First-principles data

At the SevenNet-l3i5 (machine-learned potential) level, HfGeO4 (space group No. 115) (remark: without LO-TO splitting) shows an ω_max(Γ) of 726 1/cm.
According to PBE+D3(BJ), W4S5Se3 (space group P3m1) (-0.5% biaxial strain in the (0001) plane) has a lattice strain Δd/d_0 of the (0001) planes of 0.183 %.
At the PBE+U level, CaMgCoF6 (space group No. 163) shows a V/N of 13.2 Å^3/atom.
According to optB88-vdW, rock-salt TiN has an elastic stiffness coefficient c44 of 166.9 GPa, a Poisson's ratio (Voigt–Reuss–Hill average) of 0.228, a v_L (polycrystal) of 10.08 km/s, a transverse sound velocity v_t of the polycrystalline aggregate of 5.984 km/s and a Debye characteristic temperature from elastic data of 927.4 K. Experiment gives it a C44 of 163 GPa (cubic), a Poisson's ratio of 0.222 (ceramic, hot isostatically pressed at 180 MPa, about 99.3% dense, vibrating discs), a longitudinal speed of sound of 9.4 km/s (Brillouin scattering), a transverse speed of sound of 5.72 km/s (Brillouin scattering) and a Debye temperature of 636 K (rock-salt (B1)).
According to rVV10, InB3P4 (space group No. 38) has a theoretical density of 2.857 g/cm3, an avg. NN distance r_NN of 1.974 Å, an a-axis length of 3.406 Å, a b-axis lattice constant of 14.81 Å, a lattice parameter c of 12.50 Å and a mean bond length between the In site and its 3 nearest neighbours of 2.263 Å.
At the DFT-LDA level, In4Br7 (space group No. 166) shows a V/N of 32.1 Å^3/atom. In experiments on it, the volume is 35.09 Å³/atom (diffraction).
According to vdW-DF-C09, SiO2 (space group No. 141) has a V/N of 8.8 Å^3/atom. Experiment gives SiO2 (P3221) a volume of 12.58 Å³/atom (298 K, diffraction).
At the r2SCAN meta-GGA level, PbZrO3 (space group No. 38) (-2.4% [100] uniaxial strain) shows a directional harmonic mean hole mass ⟨1/m_h*⟩⁻¹ of 0.594 m₀.
According to SevenNet-0 (machine-learned potential), Zr10SiAsSb6 (space group No. 162) (+1% [0001] uniaxial strain) has a strain energy of 0.461 meV atom⁻¹ and a σ (uniaxial, tension positive) of 0.660 GPa.
According to DFT-LDA, zinc-blende GaP (space group F-43m) has an E − E_WZ of -10.39 meV atom⁻¹.
At the DFT (PBEsol) level, Li2SnWO6 (space group No. 146) shows a V/N of 10.4 Å^3/atom.
At the DFT (PBE) level, NaLaSn2O6 (space group No. 121) shows a ΔE_f of -2.06 eV atom⁻¹.
At the SevenNet-l3i5 (machine-learned potential) level, Pb3ZrTi2O9 (space group No. 99) shows a V/N of 14.5 Å^3/atom.
According to optB88-vdW, Pd2NCl (space group P42) (remark: doubtful: it includes the strain energy of another functional's geometry) has a ΔE_f of 0.27 eV atom⁻¹.
According to PW91, rock-salt BAs has an electronic density of states near the Fermi level (within about 0.2 eV) of 0.397 states/eV per atom and an average electron speed at the Fermi level of 12.16 10⁵ m/s.
According to MACE-MPA-0 (machine-learned potential), TiSi2C2Sn (space group P3m1) (at 4 GPa) has a V/N of 13.6 Å^3/atom.